Simulation summary

Formula  Theory  Result  expt.
β-PbF2  LDA  shear modulus (isotropic average) 25.4 GPa; aggregate Young's modulus 69.5 GPa; effective isotropic Poisson ratio 0.368; elastic stiffness constant C11 124 GPa; elastic stiffness constant C12 70.0 GPa; elastic stiffness constant C13 70.0 GPa  shear modulus 22.43 GPa (fluorite, 298 K, Hill average of single-crystal elastic constants, resonance), Young's modulus 60.6 GPa (β), Poisson's ratio 0.334 (fluorite, single crystal, 298 K, Hill average of single-crystal constants, resonance), C11 88.8 GPa (fluorite, single crystal), C12 47.1 GPa (at room temperature)
rhombohedral V2O3  PBE+U  shear modulus (isotropic average) 87.0 GPa; aggregate Young's modulus 227 GPa; effective isotropic Poisson ratio 0.307  shear modulus 81.2 GPa (α-Al2O3 type (trigonal), single crystal, 298 K, Hill average, ultrasonic pulse), Poisson's ratio 0.294 (α-Al2O3 type (trigonal), single crystal, 298 K, Hill average, ultrasonic pulse)